MACE-MPA-0 (machine-learned potential) gives cadmium metastannate (CdSnO3) (No. 155) (+1.5% biaxial strain in the (0001) plane) (remark: without LO-TO splitting) a highest phonon wavenumber at q = 0 (without LO–TO splitting) of 589 1/cm.
rev-vdW-DF2 gives Mo2S3Se (P3m1) a ρ_calc of 5.502 g cm⁻³, a mean NN distance of 2.432 Å, a unit cell dimension a of 3.200 Å, a c-axis lattice parameter of 12.49 Å and an average Mo-site bond length (6 nearest neighbors) of 2.443 Å.
PBEsol predicts that ordered Cs0.5Rb0.5Cl (No. 164) (+2% biaxial strain in the (0001) plane) has an εs of 6.1.
MACE-MPA-0 (machine-learned potential) gives Sn6SSe3Te2 (No. 156) an E_form of -0.38 eV per atom.
r2SCAN predicts that B2PSb (No. 160) (at 8 GPa) has a cell volume per atom of 14.0 Å³ per atom.
PW91 predicts that PdAuSn8 (No. 21) has an E_form of -0.13 eV per atom.
PBEsol predicts that Pb6S5Se (No. 10) (remark: doubtful: the gap is so narrow that the bands may be inverted) has an electron effective mass of 0.13 m₀.
PBEsol gives AlCu (No. 129) a cell volume per atom of 13.3 Å³ per atom. Measurements on AlCu (C2/m) find a volume of 14.03 Å³/atom (diffraction).
PET-OMAD-S (machine-learned potential) gives Ca5Cl2Br8 (P4/n) an E_form of -2.21 eV per atom.
mBJ gives Hg2HfSe4 (No. 82) a calculated minimum direct band gap of 1.984 eV.
LDA predicts that ordered Zr0.5Ti0.5Se2 (No. 164) has a density of states N(E) averaged over approximately EF ± 0.2 eV of 0.260 states/eV per atom.
SevenNet-l3i5 (machine-learned potential) gives IrCo2Si6 (No. 164) (remark: without LO-TO splitting) a highest phonon wavenumber at q = 0 (without LO–TO splitting) of 398 1/cm.
PBE predicts that Cd2AsCl (P3m1) (-3.6% biaxial strain in the (0001) plane, other dimensions held) has a strain energy per atom of 27.13 meV/atom and an average in-plane stress (σxx + σyy)/2 (tensile > 0) of -3.927 GPa.
PBE gives orthorhombic strontium tin oxide (No. 62) a relative energy vs. the Pm-3m polymorph of -48.26 meV/atom.
PBEsol predicts that Rb2PdF6 (No. 225) has an E_form of -2.12 eV per atom.
PET-OMat-S (machine-learned potential) predicts that ScZnAlC2 (No. 115) (at 6 GPa) has a cell volume per atom of 12.9 Å³ per atom.
WC predicts that LaLuO3 (P3m1) has an electron effective mass of 1.11 m₀.
r2SCAN+D3(BJ) gives InB5N5P (No. 156) an E_form of -0.21 eV per atom.
MS2 predicts that PbMgSSe (Pmm2) (remark: doubtful: it includes the strain energy of another functional's geometry) has an E_form of -0.84 eV per atom.
GFN1-xTB (tight binding) gives AlB6N4As3 (No. 8) (remark: without LO-TO splitting) a highest phonon wavenumber at q = 0 (without LO–TO splitting) of 1008 1/cm.
MACE-MPA-0 (machine-learned potential) gives CaZrO2Se (No. 123) an E_form of -2.52 eV per atom.
PBEsol predicts that pyrite FeS2 (Pa-3) (remark: without LO-TO splitting) has a highest phonon wavenumber at q = 0 (without LO–TO splitting) of 441 1/cm. Experimentally, FeS2 (Pa-3) has a highest zone-centre phonon of 430 cm⁻¹ (pyrite, cubic, single crystal, 300 K, micro-Raman).
MACE-MPA-0 (machine-learned potential) gives TiO2 (Fd-3m) (at 1.5 GPa) a cell volume per atom of 24.4 Å³ per atom. Measurements on TiO2 (P42/mnm) at ambient pressure find a volume of 10.40 Å³/atom (diffraction).
HSE06 predicts that Cr2Te3 (R-3) has a highest spin moment of any atom of 3.133 μB. In experiments on Cr2Te3 (trigonal, Cr-deficient NiAs-type, P-31c), the ordered moment is 2.6 μB (for Cr, neutron diffraction).